tetragonal Ag7Mg8LiSb8 [I-4m2] by LAK -> calculated band gap 0.1 eV
rhombohedral Ba2MgB2O6 [R-3m] by DD-r2SCANH with spin-orbit coupling -> calculated band gap 8.3 eV
tetragonal MnMgSeS [P4/nmm] by HSE06 -> calculated band gap 2.5 eV
hexagonal GST124 [R-3m] by HSE06 -> calculated band gap 0.5 eV
rhombohedral potassium niobate [R-3] by HSE06 -> calculated band gap 5.5 eV
alpha-cadmium indium selenide by r2SCAN+rVV10 -> calculated band gap 1.4 eV; vs observed: band gap = 1.55 eV (α, indirect, photoconductivity)
monoclinic NbSe2I2 [C2/m] by HSE06 -> calculated band gap 1.7 eV
orthorhombic AlHg2PSe2 [Imm2] by DD-r2SCANH with spin-orbit coupling -> calculated band gap 1.1 eV
niobium trisulfide-I [P-1] by DD-r2SCANH with spin-orbit coupling -> calculated band gap 1.1 eV; vs observed: band gap = 1.0 eV (photoconduction edge)
monoclinic SnAlGaO5 [C2/m] by HSE06 -> calculated band gap 4.6 eV
orthorhombic CrRb2Se2 [Immm] by HSE06 -> calculated band gap 2.6 eV
Cu4SBr2 [P21] by HSE06 -> calculated band gap 2.1 eV
tetragonal Pd2TeI2 [I41/amd] by r2SCAN+rVV10 -> calculated band gap 0.5 eV
orthorhombic AuAgS [Fddd] by HSE06 -> calculated band gap 1.1 eV
monoclinic Ti2NiTe4 [C2/m] by r2SCAN+rVV10 -> calculated band gap 0.0 eV
cubic RuMoTi2 [Fm-3m] by r2SCAN -> calculated band gap 0.0 eV
orthorhombic GaCu2KS3 [Ama2] by DD-r2SCANH with spin-orbit coupling -> calculated band gap 1.4 eV
tetragonal AgCs2Cl4 [I4/mmm] by r2SCAN+rVV10 -> calculated band gap 0.0 eV
cubic CuNi3 [Pm-3m] by r2SCAN -> calculated band gap 0.0 eV
orthorhombic La2NBr3 [Ibam] by r2SCAN -> calculated band gap 3.4 eV
cubic Cd2PtLi [Fm-3m] by r2SCAN -> calculated band gap 0.0 eV
monoclinic lithium metagermanate [C2/c] by PBE0 -> calculated band gap 7.3 eV; vs observed: Li2GeO3 (phase not stated): optical gap = 6.0 eV (approximate value, photoluminescence)
orthorhombic MgBaH4 [Cmcm] by HSE06 -> calculated band gap 3.2 eV
rhombohedral BiPb2I [R-3m] by HSE06 -> calculated band gap 0.0 eV
cubic ZnSr2TeO6 [Fm-3m] by HSE06 -> calculated band gap 3.3 eV; vs observed: ZnSr2TeO6 (C2/m): band gap = 4.14 eV (powder, 298 K, diffuse reflectance)
monoclinic potassium dithiomolybdate [C2/c] by HSE06 -> calculated band gap 2.8 eV
trigonal Bi2NdLi3 [P-3m1] by r2SCAN+rVV10 (remark: 4f levels left out) -> calculated band gap 0.0 eV
monoclinic barium tellurite [P21/m] by HSE06 -> calculated band gap 3.9 eV; vs observed: optical gap = 3.8 eV (from a Tauc plot for direct transitions, at an unstated temperature, by diffuse reflectance, on a powder)
SnH2·NH3·H2O [P21] by HSE06 -> calculated band gap 3.0 eV
monoclinic thallium pertechnetate [P21/c] by r2SCAN+rVV10 -> calculated band gap 2.6 eV
rhombohedral thallium hafnium chloride [R-3] by HSE06 -> calculated band gap 4.9 eV
orthorhombic CeCl2F6 [Immm] by r2SCAN+rVV10 -> calculated band gap 0.8 eV